{"formula": "Pb₃ZrTi₂O₉", "sg": "#99", "case": "under biaxial strain of -1.2% in the (100) plane", "xc": "GGA-PBE", "m_e* [m0]": 0.96}
{"formula": "Cu2TeSe", "sg": "P-6m2", "xc": "MACE-MPA-0 (machine-learned potential)", "remark": "without LO-TO splitting", "maximum zone-center phonon frequency (no LO-TO splitting) [cm-1]": 238}
{"formula": "Zn₂AsBr", "sg": "#3", "case": "under biaxial strain of -0.8% in the (001) plane", "xc": "HSE06@PBE", "calculated band gap E_g [eV]": 1.06}
{"formula": "SnGe3Se4", "sg": "Pm", "case": "+1.5% uniaxial strain along [010], other dimensions held", "xc": "GGA-PBE", "calculated direct gap E_g,dir [eV]": 0.788}
{"formula": "Ba₂GaSbS₆", "sg": "#225", "xc": "LDA", "formation enthalpy [eV atom⁻¹]": -1.07}
{"formula": "Ru (ruthenium metal)", "xc": "GGA-PBE", "volume per atom [Å³/atom]": 13.7, "measured": "volume = 13.55 Å³/atom (diffraction)"}
{"formula": "NbAs (niobium arsenide)", "sg": "#187", "xc": "optB88-vdW", "remark": "without LO-TO splitting", "maximum zone-center phonon frequency (no LO-TO splitting) [cm-1]": 251, "measured": "NbAs (body-centred tetragonal, non-centrosymmetric (C4v), I41md): highest zone-centre phonon = 275 cm⁻¹ (single crystal, 300 K, Raman spectroscopy)"}
{"formula": "Pd₃Co₃Si₂Ge", "sg": "#6", "case": "applied [001]–[010] shear of +6.75%", "xc": "LDA", "calculated band gap E_g [eV]": 0.00}
{"formula": "Ti₄CdSnC₂", "sg": "#187", "xc": "GGA-PBE", "formation enthalpy [eV atom⁻¹]": -0.71}
{"formula": "TaWSi₄", "sg": "#12", "case": "-3% axial strain in the [100] direction", "xc": "GGA-PBE", "near-Fermi-level density of states (DOS, window half-width ≈ 0.2 eV) [states/eV per atom]": 0.231, "strain energy per atom [meV atom⁻¹]": 18.50, "applied uniaxial stress (σ > 0 for tension) [GPa]": -14.17}
{"formula": "GeSi3O8", "sg": "C2", "case": "+2% biaxial strain in the (100) plane", "xc": "HSE06@PBE", "calculated direct gap E_g,dir [eV]": 6.907}
{"formula": "NiAs-type titanium(II) sulfide", "case": "under uniaxial strain of +1.6% in the [0001] direction, other dimensions fixed", "xc": "LDA", "near-Fermi-level density of states (DOS, window half-width ≈ 0.2 eV) [states/eV per atom]": 0.537}